Simulation summary

[GGA-PBEsol] Ir₃Ru₃V₂ (space group R3̄m), 2 + 2 superlattice: volume = 13.5 Å³/atom
[DFT-LDA] Heusler GaMnCo₂ (space group Fm3̄m): volume = 10.9 Å³/atom
[EAM (force field)] FeMoTa₂ (space group P4/mmm): volume = 15.4 Å³/atom
[GGA-PBEsol] MoVHf₈ (space group P2₁/m), 2 + 2 superlattice: volume = 20.0 Å³/atom
[r²SCAN] AuPtTaMg (space group P4mm), 1 + 1 superlattice: volume = 16.6 Å³/atom
[DFT-LDA] NbIrSi (space group F-43m): volume = 16.7 Å³/atom [observed: NbIrSi (Pnma): volume = 14.76 Å³/atom (diffraction)]
[r²SCAN] Pt₂B (space group P6₃/mmc): volume = 12.8 Å³/atom
[mBEEF] MoWAl10 (space group P321), 2 + 2 superlattice: volume = 15.0 Å³/atom
[PET-OMat-S (machine-learned potential)] VMoC2 (space group P3m1), 2 + 2 superlattice: volume = 9.9 Å³/atom
[GGA-PBEsol] InScTeSe (space group Pm), 1 + 1 superlattice: volume = 26.7 Å³/atom
[r2SCAN+D3(BJ)-ATM] CuSF (space group C2/m): volume = 14.5 Å³/atom
[PET-MAD-S 1.6+D3(BJ) (machine-learned potential)] full-Heusler BiAuSr₂: volume = 30.9 Å³/atom